NbS2, sheet, in-plane εxx = εyy = +3% by GGA-PBE → density of states within about 0.2 eV of the Fermi level 0.986 states/eV per atom, energy relative to the unstrained cell 26.47 meV/atom, mean in-plane stress, positive in tension 3.911 N/m
rhombohedral Sb6AlP4As3 (No. 160) by GGA-PBEsol → density of states within about 0.4 eV of the Fermi level 0.178 states/eV per atom
CoNi3 (R-3m), +3% biaxial strain in the (0001) plane by r2SCAN meta-GGA → net moment 1.00 μB/atom; vs experiment: unstrained CoNi3 (alloy, Fm-3m): saturation moment per atom 0.9625 μB (magnetic induction)
hexagonal LaCu2 (No. 191), at a pressure of 1.5 GPa by GGA-PBE → density of states within about 0.2 eV of the Fermi level 0.603 states/eV per atom, mean Fermi velocity 5.409 10⁵ m/s
cubic perovskite KNiF3 (No. 221), biaxially strained by -3% in the (001) plane by GGA-PBE → highest zone-centre vibration of the computed cell 510.2 cm⁻¹, largest spin moment on one atom 1.531 μB, energy relative to the unstrained cell 12.95 meV/atom, mean in-plane stress, positive in tension -5.527 GPa; vs experiment: unstrained KNiF3 (perovskite, Pm-3m): ordered moment 2.2 μB (for Ni)
monoclinic ordered MoS0.25Se1.75 (No. 8), -1.6% [010] uniaxial strain by PBE+D3(BJ) → longest distance from S to its first shell of neighbours 2.406 Å, mean transverse strain 0.291 %
orthorhombic ordered GeS0.5Se0.5 (No. 31) by rVV10 → volume 23.7 Å³/atom
TaNb2VO10 (Pm), -1% uniaxial strain along [010] by HSEsol → computed smallest direct gap 3.260 eV